HSE06@PBE gives Ba₂YNbO₆ (BYNO) (Fm3̄m) ((001) plane strained biaxially by +2.4%) a calculated band gap Eg of 4.71 eV. In experiments on unstrained Ba2YNbO6 (Fm-3m), the band gap is 3.8 eV (powder, diffuse reflectance).
HSE12s gives Mn₄Pt₄Ni (I4/mmm) (remark: not the ground state) a DOS within ~0.2 eV of EF of 0.374 states/eV per atom, a degree of spin polarisation around EF of -33.59 % and a largest single-site spin moment (m_max) of 4.288 μB.